DFT results

sodalite-type Al<sub>6</sub>Ca<sub>4</sub>O<sub>13</sub> by r2SCAN -> lattice constant a 8.809 Å; vs experiment: a = 8.86 Å (X-ray diffraction)